Computed values

compound; space group; case; functional; remark; result; measured
HfSi2O6; C222; -1.6% biaxial strain in the (100) plane; PBE0; -; calculated minimum direct band gap 7.594 eV; -
Ti6AlSiC4; P-6m2; +2% biaxial strain in the (0001) plane; r²SCAN+D3(BJ)-ATM; doubtful: the average over energy may be far from the value at the Fermi level itself, and can even change the other way; density of states within about 0.4 eV of the Fermi energy 0.299 states/eV per atom; -
cubic InB₃N₄; P4̄3m; -; HSE06@PBE; -; calculated band gap Eg 4.69 eV; -
monoclinic NbSe₂Br₂; C2/m; +3.6% biaxial strain in the (001) plane, other dimensions held; PBE+D3(BJ); -; softest optical mode frequency at q = 0 (negative if unstable) 48.97 cm-1; -
TlSe-type TlS; -; on the lattice of TlSe; PET-OMat-S (machine-learned potential); without LO-TO splitting; highest-frequency Γ mode without LO–TO splitting 275 cm-1; -
Na2FeO3; Cmc21; +1% biaxial strain in the (001) plane; DFT-PBEsol; -; "distance from Na to its farthest first-shell neighbor 2.394 Å; strain component in the direction normal to (001) -1.110 %"; -
hexagonal Rb₆MnO₄; P6₃mc; -; DFT-PBEsol; not the ground state; formation energy per atom -1.11 eV atom⁻¹; -
orthorhombic ZnAsS; Pnma; -; DFT (LDA); -; atomic volume 21.3 A^3/atom; -
tetragonal Th₂InH₄; I4/mcm; -; DFT-r2SCAN; -; calculated band gap Eg 0.00 eV; -
tetragonal CuSn₃O₄; P4mm; +0.5% biaxial strain in the (001) plane; rev-vdW-DF2; -; strain component in the direction normal to (001) -0.592 %; -
monoclinic AuAgPb₃; C2; -; DFT-r2SCAN; -; "distance from lead to the closest atom in its first coordination shell 2.892 Å; distance from Pb to its farthest first-shell neighbor 3.708 Å"; -
L12 FeCu₃; -; -; optB88-vdW; "not the ground state; without LO-TO splitting"; highest-frequency Γ mode without LO–TO splitting 240 cm-1; -
trigonal AgCuCl₂; P3m1; +2.4% biaxial strain in the (0001) plane; DFT-PBE; -; softest optical mode frequency at q = 0 (negative if unstable) 14.03 cm-1; -
Na2CuGe2O6; P21/c; -; SevenNet-0 (machine-learned potential); without LO-TO splitting; highest-frequency Γ mode without LO–TO splitting 762 cm-1; -
trigonal In₃P₂Sb; P3m1; -; PBE+D3(BJ); -; formation energy per atom -0.11 eV atom⁻¹; -
tetragonal PbTiO₃; -; -; DFT-PBEsol; -; atomic volume 12.6 A^3/atom; volume = 12.63 Å³/atom (diffraction)